Simulation summary

GGA-PBE gives Mn5Pd3Pt2 (P2/m) ((010) biaxial strain, ε = +3.6%) a density of electronic states g(E) within roughly 0.2 eV on either side of the Fermi level of 0.470 states/eV per atom, a DOS spin polarization near E_F of -31.06 %, a highest spin moment of any atom of 3.968 μB, an elastic strain energy of 26.91 meV/atom and an average in-plane stress (σ_xx + σ_yy)/2 (tensile > 0) of 7.661 GPa. SevenNet-0 (machine-learned potential) predicts that Cd2SSe (Pmn2_1) has a ΔE vs. Pmc21 order of 2.660 meV/atom. GGA-PBEsol gives Hf3ZrS8 (Pmm2) a theoretical smallest direct gap of 0.668 eV. MS2 gives cubic perovskite SRO (remark: not the ground state) a density of electronic states g(E) within roughly 0.2 eV on either side of the Fermi level of 0.223 states/eV per atom, a DOS spin polarization near E_F of -88.02 % and a highest spin moment of any atom of 1.369 μB. Experiment gives SrRuO3 (Pnma) an ordered moment of 1.4 μB (for Ru, at a low temperature, by neutron diffraction, on a powder). GGA-PBE gives Al3Ga2P5 (I-4m2) (at p = 6 GPa) a lattice constant a of 3.813 Å, a c of 26.89 Å, a theoretical density of 3.187 g/cm3 and a mean distance to the closest neighbouring atom of 2.332 Å. optB88-vdW gives a sheet of GeS a valence band maximum below the vacuum level of 5.3 eV. PET-OMat-S (machine-learned potential) predicts that MoSiTi (P-62m) (remark: without LO-TO splitting) has a highest-frequency Γ mode without LO–TO splitting of 439 cm-1. HSE06@PBE predicts that In2GeSiO7 (Cm) (-1% uniaxial strain along [010]) has a theoretical smallest direct gap of 4.299 eV. LDA+SOC predicts that half-Heusler RuSbV (F-43m) has a bulk modulus B_0 of 189 GPa. CHGNet 0.3.0 (machine-learned potential) predicts that ScInO3 (P63/mmc) (-1.5% biaxial strain in the (10-10) plane) has a cell volume per atom of 13 A^3/atom. vdW-DF-cx gives a 2D form of Pt2S6V a density of electronic states g(E) within roughly 0.2 eV on either side of the Fermi level of 0.410 states/eV per atom, a DOS spin polarization near E_F of 98.69 % and a highest spin moment of any atom of 1.116 μB. MS2 predicts that Hg2SSe (P-4m2) has a cell volume per atom of 28 A^3/atom. r²SCAN gives Ga2Th (I4_1/amd) ((001) biaxial strain, ε = -0.8%) a lattice strain Δd/d_0 of the (001) planes of 0.629 %. GGA-PBEsol gives HfSi4Ti3 (Pmmm) (remark: doubtful: it includes the strain energy of another functional's geometry) an E_form of -0.6 eV atom⁻¹. rev-vdW-DF2 gives Eu2Se3Zn (I4/mmm) a highest spin moment of any atom of 6.492 μB. r²SCAN gives GeN8Si2Sn3 (Pm) (at p = 6 GPa) (remark: doubtful) an orientationally averaged effective hole mass (harmonic average) of 1.554 m₀.